In experiments on HfO2 (monoclinic, P21/c), the smallest direct gap is 5.61 eV (powder, 300 K, diffuse reflectance). At the r2SCAN level, tetragonal HfO₂ shows a computed direct gap E_g,dir of 5.375 eV.
At the PBEsol level, MgCdZn5O7 in R3m (at 7.5 GPa) shows a computed direct gap E_g,dir of 0.419 eV.
According to HSE06, tetragonal AlNaSiTe₄ in I4̄, #82 has a computed direct gap E_g,dir of 2.722 eV and a direction-averaged hole mass m_h (harmonic mean) of 0.648 mₑ.
At the optB88-vdW level, Cd3PCl3 in Pm shows a computed direct gap E_g,dir of 1.116 eV.